formula; space group; system; theory; remark; result; observed
Hf2 Mo3 Pt1; R-3m; in the Hf2Ta3Pt lattice; PET-OMAD-S (machine-learned potential); without LO-TO splitting; highest-frequency Γ mode without LO–TO splitting 241 cm⁻¹; -
wurtzite gallium phosphide; -; ε_biax = -0.75% in the (11-20) plane; GLLB-SC; -; computed bandgap energy 2.15 eV; GaP (P63mc): band gap 2.19 eV (nanostructure, film, 10 K, photoluminescence excitation)
Ag1 Ge2 Pt1 Sr1; F222; -; DFT (r2SCAN); -; atomic volume 20.6 A^3/atom; -
C1 Hf3 N3 Nb1; Pmmm; -; DFT-PBEsol; -; θD^el 559.1 K; -